Calculations on Na<sub>2</sub>RbKS<sub>2</sub> (P4mm) with WC (remark: without LO-TO splitting) yield a top optical phonon of 228 cm-1.
Calculations on 1T-HfS2 (P-3m1) (+1.5% biaxial strain in the (0001) plane) with rev-vdW-DF2 yield an energy relative to the unstrained cell of 4.769 meV/atom and a mean in-plane stress, positive in tension of 2.343 GPa.
Calculations on Zn<sub>2</sub>SnCdTe<sub>4</sub> (I-4) with r2SCANh yield a volume of 34.0 Å³/atom.
With HSE06, we obtain for Hg<sub>3</sub>BeSe<sub>2</sub>Te<sub>2</sub> (Cmm2) a theoretical band gap of 0.78 eV.
With HSE06, we obtain for InGaPSb (P3m1) (on the lattice of InGaAsSb) a theoretical band gap of 0.00 eV.
With HSE06, we obtain for HgAg<sub>2</sub>SiS<sub>2</sub>Se<sub>2</sub> (Fmm2) a theoretical smallest direct gap of 1.317 eV.
With r2SCAN, we obtain for RuSi2Al6 (P-62m) (on the lattice of RuGa2Al6) a theoretical band gap of 0.00 eV.
With r2SCAN+SOC, we obtain for Pb4SSeTe2 (P3m1) an energy of formation of -0.35 eV/atom.
Calculations on VMg<sub>3</sub>O<sub>4</sub> (P2/c) (biaxial ε<sub>∥</sub> = -1.2%, (100) plane) with PBEsol+DMFT yield a largest lasting moment of a d shell in the paramagnet of 2.902 μB and a largest instantaneous moment of a d shell of 2.979 μB.
Calculations on Ti3Mo2Si2C7 (R3m) (-0.75% biaxial strain in the (0001) plane) with SevenNet-0 (machine-learned potential) yield a volume of 12.2 Å³/atom.
Calculations on Nb<sub>2</sub>Ba<sub>2</sub>O<sub>7</sub> (C2/m) (at 12 gigapascals) with r2SCAN yield a lowest optical phonon at the zone centre (negative if imaginary) of 29.80 cm⁻¹.
Calculations on SnNbTi<sub>2</sub> (P4/mmm) with SOGGA11 yield a volume of 18.9 Å³/atom.
With r2SCAN, we obtain for Pt5Li (C2/m) (remark: without LO-TO splitting) a top optical phonon of 416 cm-1.
With rMS-RPBEl, we obtain for ScGe<sub>2</sub>NbO<sub>8</sub> (I-4) (remark: doubtful) a mean electron mass of 2.10 m_e.
With rev-vdW-DF2, we obtain for AlCuLa<sub>4</sub> (P4/mmm) (remark: doubtful: it includes the strain energy of another functional's geometry) an energy of formation of -0.14 eV/atom.
With HSE06+D3(BJ), we obtain for N2Te3O2 (C2/c) a volume of 16.8 Å³/atom.
With PBEsol+DMFT, we obtain for YTiSi (P4/nmm) a theoretical band gap of 0.00 eV.
Calculations on Ga<sub>2</sub>S<sub>3</sub> (Cm) with PBEsol yield an energy of formation of -0.69 eV/atom. Experiment gives Ga2S3 (Cc) a formation enthalpy of -122.8 kcal/mol (298 K).
With PBEsol, we obtain for Pd2B (Pnnm) (-2.4% biaxial strain in the (100) plane) a density of states within about 0.2 eV of the Fermi level of 0.261 states/eV per atom, an energy relative to the unstrained cell of 7.669 meV/atom and a mean in-plane stress, positive in tension of -4.163 GPa.
With MACE-MPA-0 (machine-learned potential), we obtain for NbWV4 (F-43m) (remark: without LO-TO splitting) a top optical phonon of 262 cm-1.
Calculations on Ti2ZnGa (P4/mmm) with HSE06 yield an elastic Debye temperature of 388.0 K.
With SCAN, we obtain for BaSiN2 (I-42d) a volume of 14.4 Å³/atom. Measurements on BaSiN2 (Cmce) find a volume of 15.09 Å³/atom (150 K, diffraction).
With HSE06, we obtain for trigonal InAlWO₆ (P-31c, trigonal) (+1% biaxial strain in the (0001) plane) a theoretical smallest direct gap of 4.231 eV.
With LDA, we obtain for MgTiIrGa (F-43m) a volume of 14.3 Å³/atom.